[r²SCAN] hexagonal La2O3 (P-3m1): cell volume per atom = 16.4 Å^3/atom [expt.: La2O3 (Ia-3): volume = 18.62 Å³/atom (diffraction)]
[r²SCAN+rVV10] Ge4SSe3 (Pm, #6), +2% axial strain along [010] at fixed cross-section: nearest-neighbor distance averaged over all atoms = 2.511 angstrom, min. Se–1NN distance = 2.553 angstrom, maximum first-shell bond length around selenium = 2.571 angstrom
[HSE06+D3] Rn (Im-3m): calculated min. direct gap = 6.064 eV, total energy with respect to the face-centered cubic phase = 4.88 meV per atom
[GW (G₀W₀@PBE)] scandium(III) fluoride (Pm-3m, #221): calculated min. direct gap = 11.63 eV
[r²SCAN] Cd5Se4Te (Immm, #71): cell volume per atom = 24.1 Å^3/atom
[PBEsol] Cu3SiTe4 (I-42m, #121): calculated bandgap = 0.00 eV
[GAM] Pt2NiSn (P4/mmm, #123): density of electronic states g(E) within roughly 0.2 eV on either side of the Fermi level = 0.456 states/eV per atom, mean Fermi velocity ⟨vF⟩ = 2.028 10⁵ m/s, modulus of rigidity (Hill average) = 88.51 GPa, Young's modulus E in the Hill approximation = 225.6 GPa, second-order elastic constant C11 = 243.5 GPa, second-order elastic constant C12 = 125.2 GPa
[rVV10] Ga2B4N3As3 (Amm2, #38): cell volume per atom = 15.7 Å^3/atom
[HSE06] distrontium stannate (Fddd, #70): strong-absorption onset (α = 10 μm⁻¹) = 4.909 eV, R(589 nm) = 8.187 %, n at 589 nm = 1.802, extinction coefficient k at 589 nm = 0.000, n at 193 nm = 2.044, extinction coefficient k at 193 nm = 0.564
[SevenNet-0 (machine-learned potential)] Cu2Nb2SeS5 (Cm, #8): formation energy from the elements = -0.59 eV per atom
[PBEsol+DMFT] LaRhSi2 (Cmcm): calculated bandgap = 0.00 eV [expt.: band gap = 0 eV (oC16 (CeNiSi2 type), a metal, no gap)]
[r²SCAN] Cu3AgO4 (Pmmm, #47) (remark: doubtful: the average over energy may be far from the value at the Fermi level itself, and can even change the other way): density of electronic states g(E) within roughly 0.4 eV on either side of the Fermi level = 0.524 states/eV per atom
[r²SCAN] Fe2P-type Pt2Ge: formation energy from the elements = -0.36 eV per atom
[PBEsol] LaAuS2 (Pc, #7): cell volume per atom = 27.4 Å^3/atom
[r²SCAN] V4Pt (Fmmm, #69), P = 12 GPa: a = 3.127 angstrom, length of lattice vector b = 4.212 angstrom, unit-cell edge length c = 19.78 angstrom, volumetric mass density = 10.17 g/cm^3, nearest-neighbor distance averaged over all atoms = 2.488 angstrom, ⟨d⟩ from the Pt site to its 8 NNs = 2.607 angstrom
[SCAN] Fe3MnCo2Ni6 (Pm, #6): density of electronic states g(E) within roughly 0.4 eV on either side of the Fermi level = 0.691 states/eV per atom, spin polarization near the Fermi level = -56.47 %, largest local magnetic moment (spin contribution) = 3.520 Bohr magnetons